Ba2AgCuTe2F2 in P-4m2, No. 115, at p = 2 GPa
functional: PBEsol
volume: 22.2 Å³/atom

RbCaSbCl6 in P312, No. 149
functional: PBEsol
volume: 33.4 Å³/atom

Hf2Nb3Pt in R-3m, No. 166
functional: r2SCAN
volume: 19.0 Å³/atom

ordered Ba0.5Sr2.5SiO5 in Fmm2, No. 42
functional: PET-OMAD-S (machine-learned potential)
volume: 14.5 Å³/atom

Nb8Ni3Ru in C2/m, No. 12, (001)-plane biaxial strain: -3%
functional: PET-OMAD-S (machine-learned potential)
volume: 15.0 Å³/atom

Ru2Al3 in P-3m1, No. 164
functional: MACE-MPA-0 (machine-learned potential)
volume: 15.7 Å³/atom

GeSiC in P3m1, No. 156, at p = 6 GPa
functional: HSE06
volume: 13.5 Å³/atom

BaFe2C2 in I4/mmm, No. 139, (001)-plane biaxial strain: -1.5%
functional: MACE-MPA-0 (machine-learned potential)
volume: 14.0 Å³/atom

Ti3Ir in Cmcm, No. 63
functional: vdW-DF
volume: 16.2 Å³/atom
expt.: Ti3Ir (Pm-3n): volume 15.64 Å³/atom (diffraction)

2H-WS2 in P63/mmc, +1% uniaxial strain along [1-100]
functional: rev-vdW-DF2
volume: 18.1 Å³/atom
expt.: unstrained WS2 (P63/mmc): volume 17.68 Å³/atom (diffraction)

ordered In0.25Ga0.75Sb0.25As0.75 in Pm, No. 6
functional: PBEsol
volume: 25.4 Å³/atom

FePtCoNi5 in P4/mmm, No. 123
functional: r2SCAN
volume: 11.4 Å³/atom